At the GGA-PBE level, TaTi3C4 [Pm-3m] shows a transverse sound velocity vt of the polycrystalline aggregate of 5.132 km s⁻¹ and a ΘD (elastic) of 771.9 K.

At the GGA-PBEsol level, Föppl-structure LiO (under biaxial strain of +1.5% in the (11-20) plane) shows an E_strained − E_unstrained of 1.388 meV/atom and a mean biaxial stress (tension positive) of 2.456 GPa.

At the GGA-PBEsol level, ZrTaC2 [P4/mmm] shows a cell volume per atom of 11.7 Å³/atom.

At the GGA-PBEsol level, GeSi3 [P3m1] (uniaxial strain ε = -1% along [0001]) shows a compression modulus of 90 GPa.

According to GGA-PBEsol, MgO (under 12 GPa pressure) (remark: without LO-TO splitting) has a highest optical phonon frequency at Γ of 454 cm⁻¹. In experiments on MgO (rocksalt, Fm-3m) at ambient pressure, the highest zone-centre phonon is 396.5 cm⁻¹ (single crystal, 295 K, infrared reflectance).

According to GGA-PBEsol, face-centered tetragonal In (uniaxial strain ε = -2.4% along [100]) has an electronic density of states near the Fermi level (within about 0.2 eV) of 0.436 states/eV per atom, a Fermi-surface average of vF of 14.99 10⁵ m/s, a direction-averaged ωp of 10.83 eV and a ⟨ρλ⟩ (orientational average) of 6.929 10⁻¹⁶ Ω m². In the lab, unstrained In (I4/mmm) shows a plasma energy of 10.9 eV (unrestricted Drude plus two-Lorentz fit).

At the GLLB-SC level, diamond (C) (uniaxial strain ε = +1.6% along [001]) shows an electron effective mass m* of 0.39 mₑ. In the lab, unstrained C (diamond, Fd-3m) shows an electron mass of 0.386 m_e (single crystal, conductivity, time-resolved cyclotron resonance).

According to r²SCAN, ZrV [Pm-3m] has a net magnetization of 1.36 Bohr magnetons per atom.

According to Stillinger-Weber (force field), CdS [P63mc] has a cell volume per atom of 24.8 Å³/atom. When CdS (F-43m) is measured, the volume is 24.81 Å³/atom (diffraction).

According to CHGNet 0.3.0 (machine-learned potential), CsCl-type RuSi has a cell volume per atom of 12.7 Å³/atom.

According to GGA-PBE, L10 PdZn [P4/mmm] has a cell volume per atom of 14.5 Å³/atom. In the lab, PdZn (P4/mmm) shows a volume of 14.06 Å³/atom (diffraction).

At the GGA-PBE level, CuPt-ordered InGaP2 [R3m] shows a cell volume per atom of 23.7 Å³/atom.

At the GGA-PBEsol level, NaSbF6 [Fm-3m] (uniaxial strain ε = +3% along [111]) (remark: doubtful) shows a directionally averaged hole effective mass (harmonic mean) of 5.159 mₑ.

According to r²SCAN, LiAlSi [F-43m] has a minimum optical phonon frequency ω_min at the Γ point (imaginary modes negative) of 353.8 cm⁻¹.

At the r2SCAN0 level, PbTiO3 [P4mm] shows a calculated bandgap of 3.92 eV.

At the GGA-PBEsol level, NbRuRhAl [P4mm] shows a ΘD (elastic) of 431.1 K.

At the GGA-PBEsol level, MgTi3B8 [P6/mmm] shows a compression modulus of 233 GPa.

At the GFN1-xTB (tight binding) level, alpha-Sn [Fd-3m] (+1.5% biaxial strain in the (001) plane) shows an E_strained − E_unstrained of 2.766 meV/atom and a mean biaxial stress (tension positive) of 0.860 GPa.

According to GW (G0W0 from PBE), LiF (under biaxial strain of -0.5% in the (111) plane) has a calculated bandgap of 13.62 eV. In the lab, unstrained LiF (Fm-3m) shows a band gap of 13.7 eV (single crystal, direct).

At the GGA-PBEsol level, W shows a cell volume per atom of 15.7 Å³/atom. Experimentally, W (Im-3m) has a volume of 15.85 Å³/atom (diffraction).

According to GGA-PBEsol, L12 LuAl3 [Pm-3m] has a minimum optical phonon frequency ω_min at the Γ point (imaginary modes negative) of 189.1 cm⁻¹, a λ of 0.251 and an average distance an electron travels between collisions at 300 K of 18.72 nm.

At the GGA-PBEsol level, scheelite-type BaMoO4 [I41/a] (at 12 GPa) shows a compression modulus of 111 GPa. Measurements on BaMoO4 (scheelite, I41/a) find a bulk modulus of 56 GPa (high-pressure synchrotron powder X-ray diffraction).

According to GGA-PBEsol, hexagonal close-packed Ti (under biaxial strain of -1.6% in the (0001) plane) has an electronic density of states near the Fermi level (within about 0.2 eV) of 1.057 states/eV per atom, a Fermi-surface average of vF of 2.750 10⁵ m/s, a direction-averaged ωp of 3.872 eV, a ħω_p,ab of 3.764 eV, a ħω_p,c of 4.080 eV and a ⟨ρλ⟩ (orientational average) of 11.57 10⁻¹⁶ Ω m². Measurements on unstrained Ti (P63/mmc) find a plasma energy of 2.52 eV (Drude fit by eye to infrared optical constants).

According to GGA-PBEsol, B2PN [Cm] has a density of 3.209 g/cm3, an average nearest-neighbor distance of 1.693 angstrom, a lattice parameter along the a axis of 10.64 angstrom, a unit-cell edge length b of 2.877 angstrom, a unit cell dimension c of 5.035 angstrom and an interaxial angle β in the conventional cell of 116.6 deg.

According to GW (G0W0 from PBE), antifluorite Li2O (shear strain of +1.5% between the [001] and [110] directions) has a calculated bandgap of 7.32 eV. In experiments on unstrained Li2O (Fm-3m), the band gap is 8.0 eV (single crystal).

According to MACE-MPA-0 (machine-learned potential), VMoN [I41md] has a formation energy from the elements of -0.53 eV atom⁻¹.

According to GGA-PBEsol, LiPGeO4 [I-4] has a minimum optical phonon frequency ω_min at the Γ point (imaginary modes negative) of -64.49 cm⁻¹, a mean high-frequency relative permittivity of 3.494, a n∞ (orientational average) of 1.869 and an optical anisotropy Δn (ne − no) of 0.007.

At the GGA-PBEsol level, sudburyite (PdSb) shows an electronic density of states near the Fermi level (within about 0.2 eV) of 0.454 states/eV per atom, a Fermi-surface average of vF of 8.140 10⁵ m/s, a Hill-averaged shear modulus GH of 34.86 GPa, a VRH Young's modulus of 95.51 GPa, an elastic stiffness constant C11 of 159.2 GPa and an elastic stiffness constant C12 of 114.6 GPa.

According to GGA-PBEsol, Hf2Li [I4/mmm] has a ΘD (elastic) of 213.5 K.

According to GGA-PBEsol, SrH2 [Fm-3m] has a density of 3.054 g/cm3, an average nearest-neighbor distance of 2.511 angstrom, a lattice parameter along the a axis of 5.798 angstrom and a H-site bond length averaged over the 4 nearest neighbours of 2.511 angstrom. Experimentally, SrH2 (distorted PbCl2 type, Pnma) has a density of 3.27 g/cm³.

According to EDIP (force field), zincblende SiC (uniaxial strain ε = +1.6% along [110]) has a cell volume per atom of 10.5 Å³/atom. In experiments on unstrained SiC (F-43m), the volume is 10.35 Å³/atom (diffraction).

According to PBE+D3(BJ), beta-ZrNCl (under 1.5 GPa pressure) has a relative volume variation of -2.999 %.